{"compound": "C15 TiCo2", "space_group": "No. 227", "system": "K atom occupying a Ti lattice site, 1 in 8", "method": "vdW-DF2", "substitution energy [eV]": 3.98}
{"compound": "Rb₃CrH₆", "space_group": "Fm3̄m", "system": "neutral Rb monovacancy (V(Rb)) (6-fold site), 40-atom supercell", "method": "DD-r2SCANH", "remark": "doubtful", "calculated widest gap near the Fermi level [eV]": 2.416}
{"compound": "ScMn₆GaGe₅", "space_group": "P6̄m2", "system": "neutral Mn on the Ge site (Mn(Ge)) (site 3 of 4), 39-atom supercell", "method": "PBEsol+DMFT", "largest lasting moment of a d shell in the paramagnet [μB]": 3.493, "largest instantaneous moment of a d shell [μB]": 3.680}
{"compound": "K₂MgZrS₄", "space_group": "P2/m", "method": "r²SCAN", "elastic Debye temperature [K]": 381.5}
{"compound": "copper germanium telluride", "space_group": "P1", "method": "r²SCAN", "lattice constant a [Å]": 7.331, "lattice constant b [Å]": 8.478, "lattice constant c [Å]": 11.20}
{"compound": "Y₅In₃", "space_group": "C2/c", "system": "Hf on the Y site (Hf(Y)) (6-fold site), sublattice concentration 1/20", "method": "r²SCAN", "remark": "doubtful: the average over energy may be far from the value at the Fermi level itself, and can even change the other way", "density of states within about 0.4 eV of the Fermi level [states/eV per atom]": 0.811}
{"compound": "(100) InAlO₃ surface", "space_group": "Pnma", "system": "7.9 Å slab", "method": "HISS+SOC", "remark": "doubtful: it includes the strain energy of another functional's geometry", "surface energy [J/m2]": 1.65}
{"compound": "Ti₃HfCN₃", "space_group": "Amm2", "system": "neutral C self-interstitial (Cᵢ), supercell size: 32 atoms, reference: pure elements", "method": "MS0", "remark": "doubtful: it includes the strain energy of another functional's geometry", "formation energy [eV]": 5.42}
{"compound": "SrVAlS₄", "space_group": "P4/nbm", "method": "GGA-PBEsol", "bulk modulus [GPa]": 37}
{"compound": "(111) RhIn₂ surface", "space_group": "Fm3̄m", "system": "10.9 Å slab", "method": "optB88-vdW", "remark": "doubtful", "density of states within about 0.2 eV of the Fermi level [states/eV per atom]": 0.518}
{"compound": "Pb₄Hg₄Se₇S", "space_group": "P3m1", "method": "PET-MAD-S 1.6 (machine-learned potential)", "elastic constant C44 [GPa]": 9.18, "highest zone-centre vibration of the computed cell [cm⁻¹]": 219.0, "energy of mixing from PbHgS2 and PbHgSe2 in the P3m1 structure [meV/atom]": 5.823, "Poisson's ratio (Hill average)": 0.359, "longitudinal speed of sound in a polycrystal [km/s]": 2.667, "transverse speed of sound in a polycrystal [km/s]": 1.250}
{"compound": "FePSe", "space_group": "P21/c", "method": "HSE12s", "remark": "doubtful: the cells may differ in a second way, such as a distortion that only some of them made, so their differences needn't come from the stated change", "calculated gap between filled and empty levels [eV]": 0.688}
{"compound": "zinc-blende AlAs", "space_group": "F-43m", "experiment": "band gap 2.16 eV", "method": "LDA", "calculated widest gap near the Fermi level [eV]": 1.319, "calculated gap between filled and empty levels [eV]": 1.319}
{"compound": "Ta₂PtPd₄", "space_group": "C2/m", "method": "r²SCAN", "density of states within about 0.2 eV of the Fermi level [states/eV per atom]": 0.481}
{"compound": "Hf₃S₃Se₂Te", "space_group": "R3", "system": "two-dimensional (2D) nanosheet, 2-layer", "method": "r2SCAN+rVV10", "ionization potential [eV]": 5.70}
{"compound": "Sr₂Pd", "space_group": "Pnma", "method": "r²SCAN", "formation energy [eV/atom]": -0.42}
{"compound": "Ba₂YbB₂O₆Cl", "space_group": "P2₁/m", "method": "r²SCAN", "lattice constant a [Å]": 6.415, "lattice constant b [Å]": 5.288, "lattice constant c [Å]": 11.24}
{"compound": "Ta₆Al₇", "system": "(101̄1) slab, ~13 Å thick, outermost Al replaced by Si", "method": "r²SCAN", "density of states within about 0.2 eV of the Fermi level [states/eV per atom]": 0.566}
{"compound": "TaGaOCl₄", "space_group": "C2", "system": "two-dimensional (2D) nanosheet, 1-layer-thick film", "method": "HSE", "electron effective mass [m_e]": 0.74}
{"compound": "Ca₂VN₃", "space_group": "Cmc2₁", "method": "HSE", "lattice constant a [Å]": 10.96, "lattice constant b [Å]": 6.370, "lattice constant c [Å]": 5.151}
{"compound": "In₃GaAl₂P₆", "space_group": "Pm", "system": "neutral P monovacancy (V(P)) (site 2 of 6), 24-atom supercell", "method": "GGA-PBEsol", "remark": "doubtful", "net spin moment of the cell [μB]": 0.481, "largest spin moment on one atom [μB]": 0.058}
{"compound": "scheelite-type BaMoO4", "space_group": "I41/a", "system": "Rh substituting for Mo, 1 in 4", "method": "HSE", "substitution energy [eV]": 8.58}
{"compound": "AgIn2Sn2", "space_group": "I4mm", "method": "GGA-PBEsol", "density of states within about 0.2 eV of the Fermi level [states/eV per atom]": 0.453}
{"compound": "Ti₂NbTa₂C₅", "space_group": "R3̄m", "system": "W on the Ti site (W(Ti)), sublattice concentration 1/8", "method": "SevenNet-l3i5 (machine-learned potential)", "substitution energy [eV]": 1.90}